Simulation summary

rock-salt scandium nitride, biaxially strained by +3% in the (110) plane, cell otherwise fixed / r²SCAN (remark: without LO-TO splitting) / top zone-centre optical mode: 259 1/cm; vs experimental value: ScN (Fm-3m): highest zone-centre phonon = 340.7 cm⁻¹ (film, spectroscopic ellipsometry)
Sc4Sb3Se (Pmm2, no. 25) / r²SCAN (remark: without LO-TO splitting) / top zone-centre optical mode: 289 1/cm
antifluorite lithium telluride / LC-ωPBE (remark: without LO-TO splitting) / top zone-centre optical mode: 322 1/cm
Cd5OSe4 (I-4m2, no. 119) / r²SCAN (remark: without LO-TO splitting) / top zone-centre optical mode: 348 1/cm
Mg2NiRh (P4/mmm, no. 123) / PBEsol (remark: without LO-TO splitting) / top zone-centre optical mode: 344 1/cm
WMg3N3 (Cmcm, no. 63) / PET-MAD-S 1.6 (machine-learned potential) (remark: without LO-TO splitting) / top zone-centre optical mode: 867 1/cm
Al2Ag2La (I4/mmm, no. 139) / r²SCAN (remark: without LO-TO splitting) / top zone-centre optical mode: 336 1/cm
pyrite-type silica / PBEsol (remark: without LO-TO splitting) / top zone-centre optical mode: 806 1/cm; vs experimental value: SiO2 (rutile (stishovite), P42/mnm): highest zone-centre phonon = 967 cm⁻¹ (Raman scattering)
AuAgNa2Se2 (P-6m2, no. 187) / HSE06 (remark: without LO-TO splitting) / top zone-centre optical mode: 182 1/cm
Ga2Mg2S2Se3 (P-3m1, no. 164) / LDA (remark: without LO-TO splitting) / top zone-centre optical mode: 455 1/cm
rhombohedral BiAlO3 (R3c), +2.4% biaxial strain in the (11-20) plane / r²SCAN (remark: without LO-TO splitting) / top zone-centre optical mode: 725 1/cm
SnAuSb (P3m1, no. 156) / vdW-DF-cx (remark: without LO-TO splitting) / top zone-centre optical mode: 135 1/cm
CdSrCs2Cl6 (Fm-3m, no. 225) / r2SCAN+D3(BJ) (remark: without LO-TO splitting) / top zone-centre optical mode: 291 1/cm
NiN (F-43m) / r²SCAN (remark: without LO-TO splitting) / top zone-centre optical mode: 548 1/cm
CaRh2GaSi (I4mm) / PET-OMat-S (machine-learned potential) (remark: without LO-TO splitting) / top zone-centre optical mode: 359 1/cm
CaIrAl4Si2 (P4/mmm) / HSE06 (remark: without LO-TO splitting) / top zone-centre optical mode: 459 1/cm
Al3Au2Y (P6/mmm, no. 191) / PET-OMAD-S (machine-learned potential) (remark: without LO-TO splitting) / top zone-centre optical mode: 421 1/cm
α-gallium oxide (R-3c, no. 167), under uniaxial strain of +1.5% in the [1-100] direction / r²SCAN (remark: without LO-TO splitting) / top zone-centre optical mode: 696 1/cm; vs experimental value: Ga2O3 (corundum, R-3c): highest zone-centre phonon = 686.7 cm⁻¹ (film, Raman scattering)
SnMg3O (Pm-3m, no. 221) / HSE06 (remark: without LO-TO splitting) / top zone-centre optical mode: 312 1/cm
In2AgAuCu (P3m1, no. 156) / MACE-MPA-0 (machine-learned potential) (remark: without LO-TO splitting) / top zone-centre optical mode: 162 1/cm
BeCaPH (P3m1, no. 156) / PET-OMAD-S (machine-learned potential) (remark: without LO-TO splitting) / top zone-centre optical mode: 1372 1/cm
Fr2ZnCdI6 (P-3m1) / r²SCAN (remark: without LO-TO splitting) / top zone-centre optical mode: 143 1/cm
PbCdS2 (R3m, no. 160), at the lattice parameters of CdHgS2 / r²SCAN (remark: without LO-TO splitting) / top zone-centre optical mode: 341 1/cm
Li2CsCl3 (Immm), on the lattice of Li2TlCl3 / PBEsol (remark: without LO-TO splitting) / top zone-centre optical mode: 382 1/cm
Pt4V (I4/m, no. 87) / PBEsol (remark: without LO-TO splitting) / top zone-centre optical mode: 191 1/cm
Pd4CoFeTa2 (Cmmm, no. 65) / EAM (force field) (remark: doubtful: it relaxed to a cell whose proportions differ from the given one's by over 8%; without LO-TO splitting) / top zone-centre optical mode: 240 1/cm
ordered Ba0.5Sr0.5Ir2Ge2 (Cmmm, no. 65), at the lattice parameters of SrCaIr4Ge4 / r²SCAN (remark: without LO-TO splitting) / top zone-centre optical mode: 264 1/cm
NS (P21/c), at 1.5 GPa / PBEsol+D4 (remark: without LO-TO splitting) / top zone-centre optical mode: 942 1/cm
Ga3In4P3As4 (R3m, no. 160) / r²SCAN (remark: without LO-TO splitting) / top zone-centre optical mode: 361 1/cm
ordered HgSe0.75Te0.25 (R3m, no. 160), biaxially strained by +2.4% in the (11-20) plane, cell otherwise fixed / r²SCAN (remark: without LO-TO splitting) / top zone-centre optical mode: 158 1/cm
InAl3Ga2N6 (Cm) / PBEsol (remark: without LO-TO splitting) / top zone-centre optical mode: 737 1/cm
indium niobate (C2/m, no. 12) / r²SCAN (remark: without LO-TO splitting) / top zone-centre optical mode: 896 1/cm; vs experimental value: InNbO4 (P2/c): highest zone-centre phonon = 817 cm⁻¹ (powder, Raman spectroscopy)